{"formula": "tetragonal AlAu₅In", "sg": "P4/mmm", "xc": "PET-OMat-S (machine-learned potential)", "C44 [GPa]": 26.87, "isotropic Poisson ratio (VRH)": 0.422, "aggregate compressional wave velocity VP [km s⁻¹]": 3.014, "polycrystalline shear wave velocity [km s⁻¹]": 1.106, "Debye temperature from elastic wave velocities [K]": 140.4}
{"formula": "trigonal TiWC₂", "sg": "P31m", "xc": "PET-OMat-S (machine-learned potential)", "C44 [GPa]": 112.9, "isotropic Poisson ratio (VRH)": 0.309, "aggregate compressional wave velocity VP [km s⁻¹]": 6.301, "polycrystalline shear wave velocity [km s⁻¹]": 3.310, "Debye temperature from elastic wave velocities [K]": 491.1}
{"formula": "rhombohedral InCuS₂", "sg": "R3m", "xc": "PET-OMAD-S (machine-learned potential)", "C44 [GPa]": 12.84, "isotropic Poisson ratio (VRH)": 0.357, "aggregate compressional wave velocity VP [km s⁻¹]": 4.412, "polycrystalline shear wave velocity [km s⁻¹]": 2.082, "Debye temperature from elastic wave velocities [K]": 254.1, "measured": "InCuS2 (I-42d): Debye temperature 273 K (calorimetric, low-temperature heat capacity)"}
{"formula": "tetragonal PdWSi₂", "sg": "P4/mmm", "xc": "PET-OMAD-S (machine-learned potential)", "C44 [GPa]": 35.87, "isotropic Poisson ratio (VRH)": 0.399, "aggregate compressional wave velocity VP [km s⁻¹]": 4.955, "polycrystalline shear wave velocity [km s⁻¹]": 2.028, "Debye temperature from elastic wave velocities [K]": 284.9}
{"formula": "trigonal Lu₃As₂Bi", "sg": "P3̄m1", "xc": "MACE-MPA-0 (machine-learned potential)", "C44 [GPa]": 55.30, "isotropic Poisson ratio (VRH)": 0.257, "aggregate compressional wave velocity VP [km s⁻¹]": 3.555, "polycrystalline shear wave velocity [km s⁻¹]": 2.034, "Debye temperature from elastic wave velocities [K]": 229.7}
{"formula": "tetragonal VZr₂C₃", "sg": "I4/mmm", "xc": "PET-OMat-S (machine-learned potential)", "C44 [GPa]": 144.5, "isotropic Poisson ratio (VRH)": 0.210, "aggregate compressional wave velocity VP [km s⁻¹]": 8.249, "polycrystalline shear wave velocity [km s⁻¹]": 4.997, "Debye temperature from elastic wave velocities [K]": 721.8}
{"formula": "tetragonal ordered Cd₀.₂Zn₀.₈S₀.₂Se₀.₈", "sg": "I4̄m2", "xc": "PET-OMAD-S+D3(BJ) (machine-learned potential)", "C44 [GPa]": 33.72, "isotropic Poisson ratio (VRH)": 0.336, "aggregate compressional wave velocity VP [km s⁻¹]": 4.298, "polycrystalline shear wave velocity [km s⁻¹]": 2.136, "Debye temperature from elastic wave velocities [K]": 254.6}
{"formula": "tetragonal SnAl₂Te", "sg": "I4̄2d", "xc": "PET-MAD-S 1.6 (machine-learned potential)", "C44 [GPa]": 34.47, "isotropic Poisson ratio (VRH)": 0.235, "aggregate compressional wave velocity VP [km s⁻¹]": 4.278, "polycrystalline shear wave velocity [km s⁻¹]": 2.517, "Debye temperature from elastic wave velocities [K]": 266.7}